First-principles data

| Compound | Space group | Case | Method | Remark | Result | experiment |
|---|---|---|---|---|---|---|
| wurtzite AlN doped with 16.7% Lu on the cation sites | - | (0001) film, in-plane biaxial strain -3%, a single quasi-random Al40Lu8N48 configuration | DFT (LDA) | not checked against measurements | lattice parameter a 3.093 Å; c-axis lattice parameter 5.134 Å | - |
| Rh2Ge | Pnma | axes b < a < c | DFT-r2SCAN | - | lattice parameter a 5.493 Å; b 4.012 Å; c-axis lattice parameter 7.577 Å | a = 5.44, b = 4, c = 7.57 Å (diffraction, on the paper's own axes) |
| Pd7P3 | #148 | - | DFT-r2SCAN | - | a (hexagonal axes) 11.989 Å; c (hexagonal axes) 7.121 Å | - |
| indium antimonide (InSb) | #216 | - | DFT-PBEsol | - | lattice parameter a 6.518 Å | a = 6.479 Å (298 K) |
| LaPt | #63 | axes a < c < b | DFT-PBEsol | - | lattice parameter a 3.942 Å; b 10.990 Å; c-axis lattice parameter 4.497 Å | a = 3.974, b = 11.037, c = 4.558 Å (on the paper's own axes) |
| wurtzite GaN | - | (0001) film at -2% biaxial strain | r2SCAN+rVV10 | not checked against measurements | lattice parameter a 3.113 Å; c-axis lattice parameter 5.225 Å | - |
| perovskite (SrTiO3)_4 containing 1 substitutional Ba at Sr positions | - | epitaxial (110) film, misfit strain +2%, Pm symmetry, a ≤ b in pseudocubic notation | r2SCAN+rVV10 | not checked against measurements; for one orientation of the dopants | lattice parameter a 3.944 Å; b 3.944 Å; c-axis lattice constant 4.003 Å; formula unit volume Vfu 62.25 Å3; average cation–anion–cation bond angle between linked octahedra 172.4 degrees; greatest deviation of any interaxial angle from 90° 1.7 degrees | - |
| polar o-ZrO2 with 6.25% of the cations replaced by Lu and 1.56% of the O sites left vacant as compensation | - | zero stress, one Zr30Lu2O63 special quasirandom structure (SQS) | DFT-HSE06 | not checked against measurements | lattice parameter a 5.273 Å; lattice parameter b 5.069 Å; c-axis lattice parameter 5.106 Å | - |
| wurtzite AlN doped with 8.33% Gd on the cation sites | - | (0001) film, in-plane biaxial strain +1%, a single quasi-random Al44Gd4N48 configuration | DFT (LDA) | not checked against measurements | lattice parameter a 3.183 Å; c-axis lattice parameter 4.961 Å | - |
| wurtzite Al0.75Sc0.25N in which Mg replaces 4.17% of the cations and O replaces 4.17% of the anions | - | zero stress, one Al34Sc12Mg2N46O2 special quasirandom structure (SQS) | r2SCAN+rVV10 | not checked against measurements | lattice parameter a 3.227 Å; c-axis lattice parameter 5.004 Å | - |
| polar o-ZrO2 with 6.25% of the cations replaced by Al and 1.56% of the O sites left vacant as compensation | - | (001) film, in-plane biaxial strain -1%, a single quasi-random Zr30Al2O63 configuration | r2SCAN+rVV10 | not checked against measurements | lattice parameter a 5.204 Å; lattice parameter b 4.993 Å; c-axis lattice parameter 5.099 Å | - |
| anatase-type TiO2 containing 1 interstitial Li and 1 Ti-site Ga for every 8 formula units | - | stress-free P222 structure, lowest-energy arrangement identified, parent anatase axes, a ≤ b | r2SCAN+rVV10 | not checked against measurements | lattice parameter a 3.801 Å; b 3.801 Å; c-axis lattice constant 9.477 Å; formula unit volume Vfu 34.23 Å3; greatest deviation of any interaxial angle from 90° 0.1 degrees | - |